Formula & Symmetry & Method & Result & experiment \\
\hline
Ti$_2$FeAs & #11 & r2SCAN & Ti 3d orbital occupancy per atom 3.0; centroid of the occupied Ti 3d PDOS (E$_F$ = 0) -1.78 eV; Fe 3d orbital occupancy per atom 6.8; centroid of the occupied Fe 3d PDOS (E$_F$ = 0) -2.22 eV; As 4s orbital occupancy per atom 1.6; centroid of the occupied As 4s PDOS (E$_F$ = 0) -12.19 eV & - \\
Mn$_2$P$_2$O$_7$ & #14 & r²SCAN+U & calculated VBM–CBM gap 4.06 eV & - \\
Zr$_3$Ti$_2$Pt$_3$ & #193 & r2SCAN & minimum Ti–Ti interatomic distance 2.59 angstrom; shortest Ti–Pt distance 2.78 angstrom; shortest Zr–Pt distance 2.79 angstrom & - \\
Cu$_2$Au$_3$ & #139 & r2SCAN & average Cu Bader charge 0.38 e; average Au Bader charge -0.25 e & - \\
La$_4$IrAg & #216 & r2SCAN & calculated energy gap including spin-orbit interaction 0.00 eV & - \\
Sr$_2$Ni$_2$In & #71 & r2SCAN & imaginary dielectric function ε$_2$ (interband only) at 3 eV 8.6; imaginary dielectric function ε$_2$ (interband only) at 5 eV 2.9 & - \\
ordered V$_2$W$_{0.5}$Mo$_{0.5}$ & #216 & r2SCAN & avg. Bader vol. (V) 11.6 Å³; avg. Bader vol. (W) 20.4 Å³; avg. Bader vol. (Mo) 17.7 Å³ & - \\
KAg$_2$NbBr$_8$ & #2 & r²SCAN+rVV10 & V$_{zz}$ at the K nucleus -1.68 ×10²¹ V/m²; electric field gradient asymmetry η at the potassium nucleus 0.76; magnitude of the K quadrupole coupling constant 2.44 MHz; frequency of the uppermost K NQR line 1.34 MHz; V$_{zz}$ at the Ag nucleus -6.38 ×10²¹ V/m²; electric field gradient asymmetry η at the silver nucleus 0.98 & - \\
TaNbO5 & Pnma & r2SCAN & electron effective mass 0.95 m₀ & - \\
Zr3NiSi3 & C2/m & r2SCAN & average Zr Bader charge 1.41 e; average Ni Bader charge -0.87 e; average Si Bader charge -1.12 e & - \\
MgAu$_8$In$_2$ & #71 & r2SCAN & lightness (L*) 88; redness (a*) 2; b* (CIELAB color) 9; chroma in the CIE L*a*b* colour space 9 & - \\
C$_8$H$_6$O$_4$S$_2$W & #2 & r²SCAN+rVV10 & volume per atom 13.0 Å³ per atom & volume = 13.60 Å³/atom (100 K, diffraction) \\